Calculated properties

Formula, Space group, System, experimental value, Functional, Remark, Result
Ga5AlB2N8, #156, under an applied pressure of 12 GPa, -, CAM-B3LYP, -, calculated smallest direct gap 7.558 eV
ZnHfO3, R-3, at 6 GPa, -, HSE06@PBE, -, calculated smallest direct gap 6.265 eV
beta-Ge3N4, -, under +3.6% shear between [1-100] and [11-20], -, r2SCAN, -, calculated smallest direct gap 2.579 eV
AgAlSe2, #84, -, "AgAlSe2 (chalcopyrite, I-42d): band gap = 2.55 eV", WC, -, calculated smallest direct gap 2.771 eV
LuSbO4, #14, in the LuBiO4 lattice, -, r2SCAN-L, -, calculated smallest direct gap 2.216 eV
N, #12, under an applied pressure of 1 GPa, "N2 (Pa-3): optical gap = 8.5 eV (film, 6 K, VUV absorption)", DD-RSH-CAM, -, calculated smallest direct gap 14.78 eV
AsSe2, #5, -, -, rMS-RPBEl, -, calculated smallest direct gap 1.647 eV
Fr2As3, #69, -, -, HSE06, -, calculated smallest direct gap 0.896 eV
C4H5IN2O, #2, under an applied pressure of 8 GPa, -, HSE06+D3(BJ), -, calculated smallest direct gap 4.325 eV; hole mass (harmonic mean over directions) 2.405 m_e
CaGeS2O8, R-3m, -, -, PBEsol, -, calculated smallest direct gap 3.876 eV
Mg5HgS4Se2, #156, under biaxial strain of -1.5% in the (11-20) plane, -, B1WC, -, calculated smallest direct gap 2.188 eV; median energy of the optical transitions 7.495 eV
YAgSe2, #12, under biaxial strain of +3% in the (100) plane, -, HSE06, -, calculated smallest direct gap 2.774 eV
SnBrCl, #65, -, -, rev-vdW-DF2, -, calculated smallest direct gap 2.062 eV
RbKCu4Cl4I2, #6, -, -, DSH, -, calculated smallest direct gap 5.195 eV
Na2AlH5, #123, "under biaxial strain of +3.6% in the (110) plane, other dimensions fixed", -, DD-PBE0, -, calculated smallest direct gap 4.594 eV; median energy of the optical transitions 9.453 eV
CaAg2SnTe4, I-42m, -, -, HSE06, -, calculated smallest direct gap 1.416 eV; hole mass (harmonic mean over directions) 0.387 m_e
Pb2ZrTiN4, P4mm, on the lattice of Ba2ZrTiN4, -, LMBJ, -, calculated smallest direct gap 0.968 eV
K4Na2SbBi, #187, -, -, PBE0, -, calculated smallest direct gap 1.219 eV
Ba5SrTi4O14, Amm2, -, -, DSH, -, calculated smallest direct gap 4.445 eV
K6AsBi, #187, under biaxial strain of +0.5% in the (10-10) plane, -, PBEsol, doubtful: the gap is so narrow that the bands may be crossed or inverted, calculated smallest direct gap 0.100 eV
SnSi4O9, #5, -, -, GW (G0W0 from r2SCAN), -, calculated smallest direct gap 5.520 eV
CaLaCuSSe2, #63, -, -, HSE06, -, calculated smallest direct gap 2.194 eV
C2H6Cl5TaTe, Cmc21, +3.6% shear strain between [010] and [001], -, LDA, -, calculated smallest direct gap 1.736 eV
HfGeO4, Cm, -, -, DD-r2SCANH, -, calculated smallest direct gap 6.090 eV